{"compound": "Hf2ZrN", "space_group": "Cmmm", "system": "+2.4% uniaxial strain along [010], other dimensions held", "method": "DFT-HSE06", "remark": "without LO-TO splitting", "ω_max(Γ) [cm-1]": 619}
{"compound": "Al2CS", "space_group": "I-42d", "method": "OFR2", "average electron effective mass [m_0]": 0.33}
{"compound": "Nb2O3", "space_group": "C2/c", "method": "SevenNet-l3i5 (machine-learned potential)", "E_form [eV/atom]": -2.2}
{"compound": "CdF6NaRb2", "space_group": "Fm-3m", "method": "DFT-HSE06", "E_form [eV/atom]": -2.3}
{"compound": "InRuZr2", "space_group": "P4/mmm", "method": "DFT-r2SCAN", "remark": "without LO-TO splitting", "ω_max(Γ) [cm-1]": 209}
{"compound": "Ag2AlInS3Se", "space_group": "P1", "method": "DFT-r2SCAN", "calculated band gap [eV]": 1.5}
{"compound": "rhombohedral Sb2Te3", "system": "-0.8% uniaxial strain parallel to [1-100]", "method": "rVV10", "strain energy per atom [meV atom⁻¹]": 0.327, "applied uniaxial stress (σ > 0 for tension) [GPa]": -0.381}
{"compound": "HfNbRuZn", "space_group": "I4/mmm", "system": "+3.38% shear strain between [001] and [110]", "method": "BEEF-vdW", "D(E) averaged from about 0.2 eV below to about 0.2 eV above EF [states/eV per atom]": 0.807, "strain energy per atom [meV atom⁻¹]": 3.514, "shear stress τ [GPa]": 2.072}
{"compound": "CsHS", "space_group": "P2_1/m", "system": "under biaxial strain of +0.5% in the (010) plane", "method": "DFT-r2SCAN", "εs": 7}
{"compound": "Br6MnPt", "space_group": "R-3", "method": "DFT-PBEsol", "remark": "not the ground state", "B0 [GPa]": 32}
{"compound": "InGaN2", "space_group": "R3m", "expt.": "In0.5Ga0.5N (alloy, wurtzite, P63mc): band gap 1.75 eV (film, 295 K, optical absorption)", "method": "DFT-HSE06", "calculated band gap [eV]": 1.2}
{"compound": "Ge5SSe2Te2", "space_group": "R3m", "system": "under biaxial strain of -1% in the (0001) plane", "method": "DFT-r2SCAN", "remark": "without LO-TO splitting", "ω_max(Γ) [cm-1]": 250}